Calculated properties

crystal	space group	case	measured	method	remark	theoretical Eg [eV]
Pb6S3SeTe2	C2/m	+1% biaxial strain in the (100) plane, other dimensions held	-	DFT (PBE)	-	0.59
In3GaS6	R3	-	-	HSE06@PBE	-	1.02
hexagonal MoB2	P6/mmm	keeping the VB2 lattice	unstrained MoB2 (hexagonal, P6/mmm): band gap 0 eV (metallic, no gap)	LDA+SOC	-	0.00
trigonal Hf2ZrS6	P-3m1	under uniaxial strain of -0.75% in the [1-100] direction	-	HSE06@PBE	-	1.67
trigonal Si3Ge2Sn	P3m1	-	-	DFT (PBE)	-	0.00
trigonal W3MoS2Se6	P3m1	biaxially strained by -0.8% in the (0001) plane	-	GFN1-xTB (tight binding)	-	0.49
SnGeSi6	R3m	at 2 GPa	-	hybrid DFT (HSE06)	-	0.79
tetragonal HfGeO4	P-4m2	-	-	hybrid DFT (HSE06)	-	2.78
trigonal MgSnPbBr6	P312	at a pressure of 2 GPa	-	HSE06@PBE	-	2.46
cubic perovskite PbSnO3	-	-	PbSnO3 (Fd-3m): band gap 2.8 eV (powder, UV-vis diffuse reflectance)	WC	-	0.81
fluorite CdF2	Fm-3m	-1.2% biaxial strain in the (001) plane	unstrained CdF2 (cubic fluorite, Fm-3m): band gap 8.0 eV	DFT (PBEsol)	-	2.97
tetragonal Cu2GaAlTe4	I-4	under uniaxial strain of -1.2% in the [100] direction	Cu2GaAlTe4 (alloy, I-42d): band gap 1.42 eV (nanostructure)	DFT (PBE)	-	0.54
Zn2Hg2S2TeSe	Pm	-	-	vdW-DF-cx	-	0.16
trigonal Mo2S3Se	P3m1	under uniaxial strain of +0.5% in the [11-20] direction	Mo2S3Se (alloy, P63/mmc): optical gap 1.79 eV (1 layer, photoluminescence)	HSE06@PBE	-	1.16
trigonal W3MoB8	P3m1	-	-	DFT (PBEsol)	-	0.00
trigonal Zn4S3Se	P3m1	-	-	hybrid DFT (HSE06)	-	2.85
tetragonal MgCrO2	P4/mmm	-	-	DFT (PBEsol)	not the ground state	0.00
HfPd2Te4Se2	P3m1	+1.6% biaxial strain in the (0001) plane	-	rSCAN	-	0.00
Na2HCl	R-3m	-1% biaxial strain in the (10-10) plane	-	PBEsol+D3(BJ)	-	3.99
alpha-NaOH	Cmcm	started as Cmcm	-	DFT (PBEsol)	-	2.99
orthorhombic WMoS4	Pmma	at a pressure of 4 GPa	WMoS4 (alloy, P63/mmc) at ambient pressure: band gap 1.4 eV (photoluminescence at ambient conditions)	GW (G0W0@PBE)	-	0.94
MgZnGe2O4	Pm	Pm order with 50% unlike pairs	-	HSE06@PBE	-	3.09
tetragonal PtNi3Al4	P4/mmm	biaxially strained by +2% in the (100) plane, cell otherwise fixed	-	DFT (PBE)	-	0.00
GeSi3O8	P-4	+2.4% biaxial strain in the (001) plane, other dimensions held	-	HSE06@PBE	-	6.98